Benchmark for PbCl2-type EuCl2

### Density
| source | value | notes |
|---|---|---|
| PBEsol | 5.174 g/cm³ | calculated |
| r2SCAN | 4.9 g/cm³ | calculated |
| PBE | 4.73 g/cm³ | calculated |
| r²SCAN+rVV10 | 5.03 g/cm³ | calculated |
| expt. | 4.856 g/cm³ | PbCl2 type, 298 K, X-ray diffraction |
| expt. | 4.9 g/cm³ | PbCl2 type, 298 K, X-ray diffraction |
| expt. | 4.89 g/cm³ | - |
| expt. | 4.871 g/cm³ | PbCl2 type, 298 K, X-ray diffraction |

### Curie temperature
| source | value | notes |
|---|---|---|
| r²SCAN+U | 5 K | calculated |
| expt. | 1.64 K | - |

### Formation energy
| source | value | notes |
|---|---|---|
| PBE | -2.41 eV/atom | calculated |
| r²SCAN+rVV10 | -2.838 eV/atom | calculated |
| r2SCAN | -2.751 eV/atom | calculated |
| expt. | -824 kJ/mol, or -2.85 eV/atom | formation enthalpy, 298 K |
| expt. | -812 kJ/mol, or -2.81 eV/atom | formation enthalpy, orthorhombic |